Simulation summary

formula & symmetry & system & theory & remark & ionization energy [eV] & expt. \\
\hline
β-GaSe & P63/mmc & sheet, 2 layers & HSE06@PBE & - & 5.86 & GaSe (P-6m2): ionisation energy = 5.4 eV (ultraviolet photoemission in ultrahigh vacuum) \\
F2 Pb1(111) slab & Fm$\bar{3}$m & thickness t = 13.6 Å & optB88-vdW & - & 6.84 & - \\
cubic BaF2 & Fm-3m & (111) surface, 3.6 Å film & WC & - & 6.77 & - \\
anatase-type ZrO$_2$(110) slab & - & thickness t = 5.7 Å & DFT (LDA) & - & 6.99 & - \\
O6 Te1 Y2(10$\bar{1}$1) slab & R$\bar{3}$ & thickness t = 9.8 Å & DFT-PBE & - & 5.94 & - \\
ordered Si$_{1.5}$Ge$_{0.5}$C(110) slab & C222$_1$ & thickness t = 9.1 Å & DFT-PBEsol & - & 4.68 & - \\
monoclinic HfO$_2$(010) slab & - & thickness t = 5.2 Å & DFT-PBEsol & - & 3.89 & - \\
Mo1 S5 Se1 W2 & Cm & 2D form, 2-layer stack & PBE+D3(BJ) & doubtful & 5.45 & - \\
Zn2CdHg3Te6 & Cm & (010) surface, 20.1 Å film & DFT-r2SCAN & - & 5.22 & - \\
Al2 In1 P3(11$\bar{2}$0) slab & P3m1 & thickness t = 8.0 Å & DFT (LDA) & - & 5.76 & - \\
ordered Mg$_{0.5}$Zn$_{0.5}$Te(11$\bar{2}$0) slab & R3m & thickness t = 4.4 Å & DFT-r2SCAN & - & 5.94 & - \\
GeBi2Te4 & R-3m & sheet, 2 layers & DFT-HSE06 & - & 5.17 & - \\
corundum-type In$_2$O$_3$(0001) slab & R$\bar{3}$c & thickness t = 9.7 Å & DFT-PBEsol & - & 6.57 & In2O3 (Ia-3): ionisation energy = 8.15 eV \\
Cd1 Te1 & - & (110)-oriented film, approximately 9 Å thick, with S on the outermost Te sites & DFT-PBE & - & 5.43 & - \\
Al2 As2 Ga1 P1(010) slab & Imm2 & thickness t = 18.0 Å & PBE+D3(BJ) & - & 5.32 & - \\
CdO & F-43m & (110) surface, 5.4 Å film & DFT-PBEsol & - & 5.57 & - \\
As1 In5 N1 P3(010) slab & Imm2 & thickness t = 4.1 Å & DFT-HSE06 & - & 5.37 & - \\
Ga1 In1 S1 Te1(100) slab & Pmn2$_1$ & thickness t = 4.1 Å & DFT-PBEsol & - & 5.37 & - \\
Al1 In1 N3 Sc1(11$\bar{2}$0) slab & P3m1 & thickness t = 6.2 Å & DFT-PBEsol & - & 4.48 & - \\
Pb4 Se1 Sn1 Te4(11$\bar{2}$0) slab & R3m & thickness t = 4.5 Å & DFT-PBEsol & - & 4.71 & - \\
beta-GaTe & - & 2D form, 3-layer stack & PBEsol+D3 & - & 4.66 & GaTe (C2/m): ionisation energy = 4.95 eV \\
MgSiO$_3$ ilmenite(0001) slab & - & thickness t = 9.1 Å & DFT-r2SCAN & - & 5.20 & - \\
β-Ga$_2$O$_3$(100) slab & - & thickness t = 6.0 Å & DFT-PBE & - & 7.04 & - \\
ordered In$_{0.5}$Ga$_{0.5}$S & P$\bar{3}$m1 & 2D form, 3-layer stack & HSE06@PBE & doubtful & 6.23 & - \\
ordered WSe$_{1.5}$S$_{0.5}$ & Cm & 2D form, 2-layer stack & HSE06@PBE & doubtful & 4.86 & - \\
O1 Pb1 & Pmn2$_1$ & 2D form, 3-layer stack & HSE06@PBE & - & 5.43 & - \\
Pt2Se3S & - & sheet & DFT-PBEsol & - & 5.83 & - \\
wurtzite AlP & P63mc & (10-10) surface, 16.7 Å film & DFT-HSE06 & - & 6.15 & - \\
rock-salt BaS & Fm-3m & (110) surface, 11.4 Å film & DFT-HSE06 & - & 4.31 & BaS (cubic, Fm-3m): ionisation energy = 4.9 eV (298 K, photoelectric threshold) \\
Al1 As1 In2 Sb2(11$\bar{2}$0) slab & P3m1 & thickness t = 9.0 Å & DFT-PBE & - & 4.82 & - \\
wurtzite InN & P63mc & (11-20) surface, 7.1 Å film & MS2 & - & 5.40 & - \\
YNbO4 & P2/c & (001) surface, 10.6 Å film & DFT-PBE & - & 7.20 & - \\